Computed values

formula	symmetry	case	theory	remark	volume [Å³ per atom]	measured
tetragonal Pd2PtTi	P4/mmm	-	DFT-LDA	-	14	-
orthorhombic Cu2S2Se2SiZn	Fmm2	-	r2SCAN meta-GGA	-	19	-
monoclinic Cu2Ga2SSeTe2	C2	-	HSE06 hybrid DFT	-	24	-
Mg3NSb	Pm-3m	-	DFT (PBEsol)	-	16	-
monoclinic C2Ge4PbSi4Sn	Cm	-	r2SCAN meta-GGA	-	20	-
tetragonal Ca2H2Se	I4/mmm	-	BEEF-vdW	-	17	-
monoclinic Au2Cs3KP2	Pm	-	PBE0	-	34	-
tetragonal BiCl2LaO2	P4mm	-	PET-OMAD-S (machine-learned potential)	-	19	-
B2 InPd	-	under uniaxial strain of -0.8% in the [110] direction	HSE06 hybrid DFT	-	17	-
cubic AgGeLaSr	F-43m	-	DFT (PBEsol)	-	27	-
hexagonal AgAl2CuO4	P-6m2	(0001) plane strained biaxially by +0.5%	DFT (PBEsol)	-	11	-
BaIn2Ga2	I4/mmm	at 4 GPa	MS1	-	24	-
tetragonal Hg4SSe2Te	P-4m2	-	GAM	-	33	-
monoclinic Al3C3TaZr5	Cm	-	HSE03	-	17	-
hexagonal GePdZr	P-62m	-	DFT (PBEsol)	-	17	-
monoclinic AlAsGa3N3	Pm	(001) plane strained biaxially by +1.2%	SevenNet-0 (machine-learned potential)	-	14	-
tetragonal AuBaLa2	P4mm	-	DFT (PBEsol)	-	34	-
hexagonal AlAuV	P6_3/mmc	-	HSE12	not the ground state	16	-
Sn2S2SeTe	P3m1	-	r2SCAN+rVV10+SOC	-	26	-
hexagonal Au5Cu	P-62m	-	DFT-LDA	-	16	-
rhombohedral CdHg4Mg2S7	R3m	(0001) plane strained biaxially by +1.5%	r2SCAN+D4+SOC	-	25	-
cubic GaRh7	Fm-3m	-	DFT (PBEsol)	-	14	-
orthorhombic PbS2Se2Zn3	Cmm2	-	DFT (PBEsol)	-	23	-
BaN6	Fddd	-	r2SCAN meta-GGA	-	17	-
tetragonal AlGaN2	P-4m2	superlattice, 4/4 stacking	r2SCAN meta-GGA	-	11	-
tetragonal NiPtSi	P4/nmm	-	PET-OMat-S (machine-learned potential)	-	13	-
Na6AgAuO2	P-6m2	-	SevenNet-0 (machine-learned potential)	-	24	-
cubic Ga7Zn	Fm-3m	-	r2SCAN meta-GGA	-	17	-
HfZn	P4/mmm	-	PET-MAD-S 1.6 (machine-learned potential)	-	18	-
hexagonal Si2W	-	(10-10) plane strained biaxially by +2%	r2SCAN meta-GGA	-	14	unstrained Si2W (I4/mmm): volume 13.48 Å³/atom (diffraction)
Al4GeHfO10	Amm2	at 10 GPa	r2SCAN+D3(BJ)-ATM	-	10	-
tetragonal BCIn2Ir2Ni4	I4/mmm	-	MACE-MPA-0 (machine-learned potential)	-	13	-